Calculated properties

We ran QSGW with the vertex on scheelite calcium tungstate and found that its quasiparticle band gap from QSGW including vertex corrections is 7.43 eV and its E_g^dir (QSGW + vertex) is 7.43 eV.
When Ba2CuO2Br2 (I4/mmm) is calculated with r2SCAN+rVV10, the maximum local moment m_max is 0.49 μB, the magnetization is 0.00 T and the ferromagnetic stabilization energy relative to the lowest competing magnetic order is -66 meV per magnetic atom.
When Hg3Cd8WSe12 (P1, No. 1) is calculated with r2SCAN+rVV10, the theoretical VBM–CBM gap is 0.0 eV.
When η-Zr4Pd2O is calculated with r2SCAN (remark: the magnetic order is undecided), the maximum local moment m_max is 0.10 μB, the magnetization is 0.08 T, the modulus of the electron spin polarization P(E_F) is 44 % and the ferromagnetic stabilization energy relative to the lowest competing magnetic order is 1 meV per magnetic atom.
We ran r2SCAN+rVV10 on CrB-type ScGa (no spin) and found that its volume per atom is 20 A^3/atom. When ScGa (Cmcm) is measured, the volume is 19.98 Å³/atom (diffraction).
When mercury(II) iodide nitrate (Pnma, No. 62) is calculated with r2SCAN+D4, the volume per atom is 20 A^3/atom.
We ran HSE06 on zirconium tungstate (C2/c, No. 15) and found that its theoretical VBM–CBM gap is 5.0 eV. In experiments on ZrW2O8 (P213), the band gap is 4.0 eV (powder).
We ran r2SCAN+rVV10 on the neutral point defect Vac_Mg in Mg2HgTe3 (Cc, No. 9) and found that its M_tot(with vacancy) − M_tot(pristine) is 0.00 μB.
We ran r2SCAN on Ag2HgSiSeS3 (Pc) and found that its volume per atom is 23 A^3/atom.
When Ra3LaO4 (C2/m, No. 12) is calculated with PBEsol, the density ρ is 8.79 g cm⁻³, the formation energy ΔE_cp relative to the most competing phases is 52 meV atom⁻¹ and the total density of states (TDOS) at E_F is 0.25 per eV per atom.
We ran r2SCAN on AgCu2AsS4 (I-42m) and found that its ΔE for the lowest-energy site swap of two unlike atoms is 0.21 eV.
We ran the study of adsorption in HSE06+D4 (starting from r2SCAN's structures) on the (111) surface of rock-salt CaO (Fm-3m) and found that its ΔE_F* (HSE06+D4) is -1.161 eV.